Computed values

compound, symmetry, case, theory, remark, result, observed
GaAl₄P₄N, "P1, No. 1", -, r²SCAN, -, average high-frequency dielectric constant 7.700; orientationally averaged refractive index in the long-wavelength limit 2.775, -
Al₃Ni₂, "Cmmm, No. 65", -, EAM (force field), doubtful: it relaxed to a cell whose proportions differ from the given one's by over 8%; without LO-TO splitting, top zone-centre optical mode 288 cm-1, -
Al₃NPAs, "Cm, No. 8", -, HSEsol, -, calculated VBM–CBM gap 0.68 eV, -
Ba₂BeN₂, "I4/mmm, No. 139", +0.75% strain applied along the [100] axis, DD-RSH-CAM+SOC, -, calculated minimum direct band gap 2.088 eV, -
Ga2S2Te, Cc, "+3% uniaxial strain along [100], other dimensions held", r²SCAN, -, calculated minimum direct band gap 2.139 eV, -
TiTaNbRh, "F4̄3m, No. 216", -, r²SCAN, -, ρ_calc 10.94 g cm⁻³; mean NN distance 2.756 Å; lattice parameter a 6.365 Å; average distance from the Nb site to its 8 nearest neighbors 2.756 Å, -
Cs₂TeSOF₄, "Cm, No. 8", -, GGA-PBEsol, -, E_f -1.88 eV/atom, -
Cr₂Ru₃Ir₃, "Fmmm, No. 69", -, DFT-LDA, -, DOS near EF (about ±0.4 eV) 1.039 states/eV per atom; spin polarization around the Fermi energy 17.56 %; highest spin moment of any atom 0.919 μB, -
MgZn₂Ge₃As₆, "C2, No. 5", using the Zn₂CdGe₃As₆ cell parameters, SevenNet-0 (machine-learned potential), without LO-TO splitting, top zone-centre optical mode 268 cm-1, -
In₂GaAlP₄, "Amm2, No. 38", -, r²SCAN, -, calculated VBM–CBM gap 1.51 eV, "Al0.25Ga0.25In0.5P (alloy, F-43m): band gap = 2.25 eV (disordered alloy, at direct-indirect crossover composition)"
SrAl₂SiSn, "P3m1, No. 156", -, GGA-PBEsol, -, bulk modulus B0 52 GPa, -
Li₂ZnSiSe₄, "I4̄, No. 82", -, GGA-PBEsol, without LO-TO splitting, top zone-centre optical mode 408 cm-1, -
Fr₂Cs₃HBr₄, "Cm, No. 8", -, optPBE-vdW, -, calculated VBM–CBM gap 2.78 eV, -
SrAuCuSi₂, "I4̄m2, No. 119", +0.8% strain applied along the [001] axis, DFT-LDA, -, DOS near EF (about ±0.2 eV) 0.314 states/eV per atom, -
Zn₅OSe₄, "I4̄m2, No. 119", -, r2SCAN+D3(BJ), -, electron effective mass m* 0.13 m0, -
TeO₂, "Pmc2₁, No. 26", -, SCAN+rVV10, -, average volume per atom 14.9 Å^3/atom, TeO2 (P41212): volume = 14.66 Å³/atom (diffraction)
ZrGaTl₂, "I4/mmm, No. 139", -, HSE, -, "elastic tensor component C13 43.00 GPa; elastic tensor component C33 137.4 GPa; elastic tensor component C44 47.30 GPa; Hill-averaged Poisson ratio 0.259; speed of sound (longitudinal, polycrystalline) 3.639 km/s; speed of sound (shear waves, polycrystal) 2.077 km/s", -
LaSeO₃H, "P2₁/m, No. 11", -, SevenNet-l3i5+D3(BJ) (machine-learned potential), -, average volume per atom 18.8 Å^3/atom, -
Li₃CeBi₂, "P3̄m1, No. 164", -, GGA-PBEsol, -, highest spin moment of any atom 0.944 μB, -
K₃NaAg₂Te₃, "Amm2, No. 38", -, r²SCAN, -, electron effective mass m* 0.12 m0, -
Fr2CdH4, I4/mmm, +5.4% shear strain between [001] and [110], r²SCAN, -, strain energy Es 1.165 meV per atom; shear stress 0.342 GPa, -
LaTi₂Si₄, "I4/mmm, No. 139", -, GGA-PBEsol, -, minimum optical phonon frequency ω_min at the Γ point (imaginary modes negative) 94.54 cm-1; ρph(300 K) in the ab plane 44.65 uOhm cm; phonon-limited resistivity along the c axis at 300 K 44.95 uOhm cm; electron-phonon mass enhancement parameter λ 0.495; 300 K electron mean free path 5.183 nm, -
Na₂InGaSe₄, "I4̄, No. 82", -, AK13, -, electron effective mass m* 0.88 m0, -
Mg4LaZn, P4/mmm, -, HSE, -, bulk modulus B0 38 GPa, -
ScCuAg, "I4mm, No. 107", -, GGA-PBEsol, -, "elastic tensor component C13 82.88 GPa; elastic tensor component C33 183.3 GPa; elastic tensor component C44 54.03 GPa; unscreened plasma energy averaged over polarisation directions 4.472 eV; ħω_p,ab 4.658 eV; unscreened plasma frequency along c 4.075 eV", -
Ga₃Al₂N₅, "I4̄m2, No. 119", at 6 gigapascals, HSE, -, calculated VBM–CBM gap 4.02 eV, "Al0.4Ga0.6N (alloy, wurtzite, P63mc): band gap = 4.22 eV (film, 295 K, optical transmission)"
B2 AlCo, Pm-3m, -, MVS, doubtful, DOS near EF (about ±0.4 eV) 0.468 states/eV per atom, -
CuGaSnTe4, I-4, -, MACE-MPA-0 (machine-learned potential), -, Hill shear modulus 15.11 GPa; Hill-averaged Young's modulus 38.42 GPa; elastic tensor component C11 38.79 GPa; elastic tensor component C12 21.97 GPa; elastic tensor component C13 22.33 GPa; elastic tensor component C33 41.45 GPa, -
In₂Ga₂SbAs₃, "R3m, No. 160", -, r²SCAN, without LO-TO splitting, top zone-centre optical mode 256 cm-1, -
CaAgLaGa, "F4̄3m, No. 216", -, vdW-DF-C09, -, E_f -0.44 eV/atom, -
K2YBiS4, P2/m, +1.5% uniaxial strain along [100], mTASK, -, calculated VBM–CBM gap 3.34 eV, -
BaAuCuGe2, I-4m2, -, r²SCAN, -, out-of-plane (c-axis) ρλ product 12.99 10⁻¹⁶ Ω m², -